formula	symmetry	lab value	functional	incompressibility [GPa]
NaCuO2	Cmcm, no. 63	-	r²SCAN+U	66
Ag4Sn	P2_1/m, no. 11	-	r²SCAN+rVV10	100
Sm6MoO12	R-3, no. 148	-	DFT (r2SCAN)	147
AlSn2NbO6	R3	-	DFT (r2SCAN)	32
CdZnSi2As4	I-4	-	DFT (r2SCAN)	72
CsCuPTe2Se	P2_1/c, no. 14	-	DFT (r2SCAN)	18
ZrTeSe2	Pnma	-	r²SCAN+rVV10	38
Na2AgCu3O6	C2/m, no. 12	-	r²SCAN+U	77
CaTiTaVCo2RuSb4	R3m	-	DFT (r2SCAN)	110
MgZn4O5	I4/m, no. 87	-	DFT (r2SCAN)	187
Ti2MoC3	Immm, no. 71	-	DFT (r2SCAN)	298
GdMgRuB6	Pmma, no. 51	-	DFT (r2SCAN)	204
CaScRuH6	F-43m	-	DFT (r2SCAN)	75
CrB2	R-3m, no. 166	CrB2 (P6/mmm): bulk modulus = 230 GPa (powder, high-pressure X-ray diffraction)	DFT (r2SCAN)	278
LiAl2F7	C2/c	-	DFT (r2SCAN)	58
LaMg5Sb9Se9S11	Cm, no. 8	-	DFT (r2SCAN)	16